DFT results

Ti2Ga (P63/mmc), at 5 GPa by DFT-PBE -> density of states within about 0.2 eV of the Fermi level 1.065 states/eV per atom
Hf2Ti3NbN6 (Cm) by DFT-r2SCAN -> density of states within about 0.4 eV of the Fermi level 0.364 states/eV per atom
Al2AsSb (Pmn21) by DFT-PBEsol (remark: doubtful) -> mean electronic relative permittivity 11.15, long-wavelength refractive index (mean over directions) 3.339
ScIrSi3 (I4mm), +4.5% uniaxial strain along [110] by DFT-PBEsol -> density of states within about 0.2 eV of the Fermi level 0.326 states/eV per atom, energy relative to the unstrained cell 9.024 meV/atom, uniaxial stress, positive in tension 4.099 GPa
Ta3NbTi2C6 (Pm), +2.25% biaxial strain in the (001) plane by SCAN -> density of states within about 0.4 eV of the Fermi level 0.315 states/eV per atom
NbMoN2 (P-6m2) by DFT-PBE -> density 8.521 g/cm³, mean distance to the nearest neighbour 2.203 Å, lattice constant a 2.920 Å, lattice constant c 5.722 Å, mean distance from the Mo site to its 6 nearest neighbours 2.195 Å
Na5NiSO2 (P4/mmm), +2% biaxial strain in the (100) plane, other dimensions held by MACE-MPA-0 (machine-learned potential) -> energy relative to the unstrained cell 3.996 meV/atom, mean in-plane stress, positive in tension 1.535 GPa
PbCd2F6 (I4/mmm), -1.5% biaxial strain in the (001) plane by DFT-PBEsol -> energy relative to the unstrained cell 3.267 meV/atom, mean in-plane stress, positive in tension -2.419 GPa
ZrSiC2 (P63mc) by DFT-PBEsol -> electron effective mass 0.45 electron masses
Rb2Co3CrF12 (C2/m) by PBE+U -> calculated gap between filled and empty bands at the mesh's k-points, which can be wider than the band gap (0 if under 0.1 eV) 0.34 eV
GaAlP2 (P3m1), +2% uniaxial strain along [1-100] by GFN1-xTB (tight binding) -> energy relative to the unstrained cell 2.752 meV/atom, uniaxial stress, positive in tension 2.016 GPa
Ni4GeSi3 (R3) by PET-OMat-S (machine-learned potential) (remark: without LO-TO splitting) -> highest zone-center phonon 357 cm⁻¹
HfPtS4 (P2/m) by rev-vdW-DF2 -> lattice constant a 5.740 Å, lattice constant b 3.603 Å, lattice constant c 5.895 Å, density 6.840 g/cm³, mean distance to the nearest neighbour 2.452 Å, β of the conventional cell 92.09 °
GeBi2Sb2Se7 (P3m1) by GLLB-SC -> calculated band gap 0.5 eV
CoNiSi4 (R-3m), +0.75% uniaxial strain along [11-20] by DFT-r2SCAN -> density of states at the Fermi level 0.184 states/eV per atom
A-type lutetium(III) oxide by DFT-PBE -> volume 13 Å³ per atom; vs lab value: Lu2O3 (I213): volume = 14.02 Å³/atom (diffraction)
Hg2SeS (P-4m2) by PET-MAD-S 1.6+D3(BJ) (machine-learned potential) -> bulk modulus 53 GPa
GaAlSb2 (P3m1), -1% biaxial strain in the (10-10) plane by DFT-PBEsol (remark: without LO-TO splitting) -> highest zone-center phonon 330 cm⁻¹
lanthanum scandate (P3m1) by DFT-PBEsol -> electron effective mass 1.02 electron masses
Pb2NiWO6 (Fm-3m), -1% uniaxial strain along [001] by DFT-HSE06 -> largest spin moment on one atom 1.744 μB
Sr2ZrTiO6 (P4/mcc) by rigid-ion Morse (force field) -> volume 13 Å³ per atom
L12 Pd3Fe by PW91 (remark: doubtful) -> mean Fermi velocity 2.825 10⁵ m/s
Y2Sc3GaN6 (C2/m) by DFT-PBE -> electron effective mass 0.29 electron masses
AuPd3In4 (P3m1) by DFT-PBEsol -> formation energy -0.2 eV per atom
InBN2 (R3m), at 10 GPa by DFT-PBEsol -> electron effective mass 0.20 electron masses
MoReS4, 2D sheet, +1% biaxial strain in its plane by DFT-PBE -> work function 4.4 eV
zirconium monosilicide (Cmmm) by MACE-MPA-0 (machine-learned potential) -> volume 18 Å³ per atom; vs lab value: ZrSi (Cmcm): volume = 17.49 Å³/atom (diffraction)
SnSiO4 (Cmmm), at 6 GPa by DFT-PBE -> volume 10 Å³ per atom
monoclinic hafnium dioxide by DFT (LDA) -> formation energy -4.0 eV per atom; vs lab value: formation enthalpy = -1145 kJ/mol (298 K, Barin thermochemical tables)
TiSiO4 (F-43m), started as I-4 by DFT-PBEsol -> energy relative to the F-43m structure 0.00 meV/atom
Ba2TiZrO6 (P4/mmm), at 12 GPa by DFT-r2SCAN -> calculated band gap 2.5 eV; vs lab value: Ba2TiZrO6 (alloy, Pm-3m) at ambient pressure: band gap = 3.3 eV (diffuse reflectance)
CdNiS2 (R3m) by PET-OMat-S (machine-learned potential) -> elastic constant C44 4.69 GPa, Poisson's ratio (Hill average) 0.422, longitudinal speed of sound in a polycrystal 4.092 km/s, transverse speed of sound in a polycrystal 1.506 km/s, elastic Debye temperature 186.2 K